Simulation summary

Mo₂NiAl₉ (P1), neutral missing aluminum atom (site 5 of 5), 36-atom cell by HSE06 (remark: doubtful: the average over energy may be far from the value at the Fermi level itself, and can even change the other way) → DOS within ~0.4 eV of E_F 0.386 states/eV per atom
YScRhPd (Imm2) by PBEsol → volume per atom 18.4 Å³/atom
CaTiF6, (001) film, about 8 Å thick, with Br for the outermost F by TASK → electron affinity χ 4.62 eV
RuRh4Al5 (P4/mmm), (110) surface, 4.2 Å film by HSE06 → DOS within ~0.2 eV of E_F 0.409 states/eV per atom
chalcopyrite copper aluminum telluride by vdW-DF3-opt2 → calculated width of the largest electronic gap close to E_F 1.114 eV, calculated occupied-unoccupied gap 1.114 eV; vs observed: band gap 2.06 eV
K₂MnCl₄Br₂ (I4/mmm) by PBEsol → largest on-site spin moment 2.877 μB, magnetocrystalline anisotropy K per atom (K > 0 for an easy axis) -0.043 meV atom⁻¹, volumetric magnetocrystalline anisotropy K_mc (positive for easy axis, negative for easy plane) -0.265 MJ/m³, orbital moment m_orb of the most strongly magnetic element -0.005 μB
ReCr₂O₆ (P4₂/mnm), (001) surface, 9.0 Å film by HISS → calculated electronic band gap 1.43 eV
Hf₂RhNiCu₂Al₂ (P4̄m2), neutral hafnium-on-nickel antisite, 32-atom cell by r2SCAN → DOS within ~0.4 eV of E_F 0.580 states/eV per atom
2H-tungsten(IV) selenide, substitutional lithium on the tungsten site, 1 in 18 by BEEF-vdW (remark: doubtful: it includes the strain energy of another functional's geometry) → substitution energy 2.65 eV
Nb₃Si₂ (P4/mbm), substitutional iron on the niobium site (4-fold site), 8.33% Fe by r2SCAN → DOS within ~0.4 eV of E_F 0.481 states/eV per atom, spin polarisation in the vicinity of the Fermi level -14.72 %, total magnetic moment per cell 3.095 μB, largest on-site spin moment 2.976 μB
CsCl-type TmCd, substitutional tin on the cadmium site, 1 in 16 by PBEsol → lattice constant a 3.702 Å, average distance from the dopant site to its 8 nearest neighbors 3.204 Å, ΔV_atom/V_atom 0.180 %
1T-hafnium(IV) telluride (P3̄m1), substitutional iron on the hafnium site, 1 in 9 by r2SCAN+rVV10 → DOS within ~0.4 eV of E_F 0.263 states/eV per atom, spin polarisation in the vicinity of the Fermi level 9.27 %, total magnetic moment per cell 4.84 μB, largest on-site spin moment 3.676 μB
Au7In6Sb2 (P-3m1), neutral O interstitial, 45-atom cell, from the pure elements by MACE-MPA-0 (machine-learned potential) → defect formation enthalpy ΔH_f -1.32 eV
SnZnSSe (P3m1), 2D slab, 3 layers by GLLB-SC → hole effective mass (harmonic mean over directions) 2.365 m0
CoBiAsO₅ (P1̄), substitutional tin on the bismuth site, 1 in 4 by PBEsol+DMFT → long-time d-shell moment in the paramagnet (maximum over sites) 2.864 μB, largest instantaneous d-shell moment m_inst 2.893 μB
Ba₂Mg₁₇ (R3̄m) by r2SCAN → DOS within ~0.4 eV of E_F 0.492 states/eV per atom